Task: estimate the r2SCAN meta-GGA result for Be2CdZnTe4 [P3m1, no. 156].
Answer: volume 27.1 Å³ per atom

Task: estimate the HSE06 hybrid DFT result for InAl2NSb2 [Cm, no. 8].
Answer: volume 23.0 Å³ per atom

Q: What does r2SCAN meta-GGA give for Na2GeN2 [I4/mmm, no. 139] ((100) in-plane biaxial strain of -1.5%)?
A: The volume is 15.9 Å³ per atom.

In experiments on unstrained Mg3BN3 (P63/mmc), the volume is 12.46 Å³/atom (diffraction).
Task: estimate the r2SCAN meta-GGA result for Mg3BN3 [P4/mmm, no. 123] ((001) in-plane biaxial strain of -1%).
Answer: volume 10.4 Å³ per atom

Task: estimate the MACE-MPA-0 (machine-learned potential) result for ordered Sc0.5Al0.5N [R-3m, no. 166] ((0001) in-plane biaxial strain of +1%).
Answer: volume 10.2 Å³ per atom

Task: estimate the r2SCAN+D3(BJ) result for SnPt3S4Se2Te2 [Cm].
Answer: volume 22.4 Å³ per atom

Task: estimate the r2SCAN meta-GGA result for PtNiCuAl3 [Amm2, no. 38].
Answer: volume 13.3 Å³ per atom

Q: What does PET-OMAD-S (machine-learned potential) give for Cu2InGaSe4 [I-4]?
A: The volume is 22.8 Å³ per atom.

Q: What does HSE06 hybrid DFT give for HfZr2Pt3In3 [Amm2]?
A: The volume is 19.4 Å³ per atom.

Task: estimate the GGA-PBEsol result for TaNbTi [Imma, no. 74].
Answer: volume 17.3 Å³ per atom

Task: estimate the r2SCAN+D3(BJ) result for Li2MgCl4 [Cmmm, no. 65].
Answer: volume 18.9 Å³ per atom

Q: What does HSE06+D3(BJ) give for WSeCl4 [P-1]?
A: The volume is 25.5 Å³ per atom.

Task: estimate the SevenNet-l3i5 (machine-learned potential) result for FePb [Cmmm, no. 65].
Answer: volume 20.1 Å³ per atom

Task: estimate the MS0 result for Sr2CdBi2 [Cmc2_1, no. 36].
Answer: volume 35.5 Å³ per atom

Q: What does sX-LDA give for NiAs-type BaO [P6_3/mmc, no. 194] ((11-20) in-plane biaxial strain of -1%)?
A: The volume is 19.0 Å³ per atom.

Task: estimate the HSE06 hybrid DFT result for CdSiF6 [R-3].
Answer: volume 13.3 Å³ per atom

Q: What does r2SCAN+SOC give for Cd3HgZn2Te3Se3 [Cm, no. 8]?
A: The volume is 29.7 Å³ per atom.

Q: What does optB86b-vdW give for Rh2In2Sn [P-3m1, no. 164]?
A: The volume is 19.2 Å³ per atom.

Task: estimate the GGA-PBEsol result for ordered In0.5Al0.5Se [C2/c, no. 15].
Answer: volume 25.1 Å³ per atom

Task: estimate the optB88-vdW result for MgScZr [P4/nmm, no. 129].
Answer: volume 23.0 Å³ per atom

Q: What does r2SCAN meta-GGA give for Ru3Zn [I4/mmm, no. 139]?
A: The volume is 13.5 Å³ per atom.

Q: What does r2SCAN+SOC give for Y6BiO12 [R-3, no. 148] (-1.6% uniaxial strain parallel to [0001])?
A: The volume is 13.8 Å³ per atom.

Task: estimate the r2SCAN meta-GGA result for Hf2VMo2 [R-3m, no. 166].
Answer: volume 17.4 Å³ per atom

Task: estimate the HSE06 hybrid DFT result for Nb2Mo3Al [R-3m, no. 166].
Answer: volume 16.5 Å³ per atom

Q: What does mBEEF give for Ta4WC2N3 [P3m1, no. 156]?
A: The volume is 10.6 Å³ per atom.

Task: estimate the r2SCAN meta-GGA result for Ti2ZrNi4Sb4 [I-42m].
Answer: volume 18.9 Å³ per atom

Q: What does r2SCAN meta-GGA give for ordered GaP0.25As0.75 [P-4m2, no. 115]?
A: The volume is 22.1 Å³ per atom.

Q: What does r2SCAN meta-GGA give for CsRbLi4As2 [Pmm2]?
A: The volume is 26.1 Å³ per atom.

Q: What does r2SCAN meta-GGA give for RbNa2SbSeS3 [Cm, no. 8]?
A: The volume is 29.0 Å³ per atom.

Q: What does GGA-PBEsol give for YSc3Ga2N6 [P2/m]?
A: The volume is 11.2 Å³ per atom.

Q: What does HSE12 give for RbKCd2As2 [C2/m, no. 12]?
A: The volume is 31.4 Å³ per atom.

Q: What does r2SCAN meta-GGA give for PdNi2Al3 [P4/mmm, no. 123]?
A: The volume is 12.6 Å³ per atom.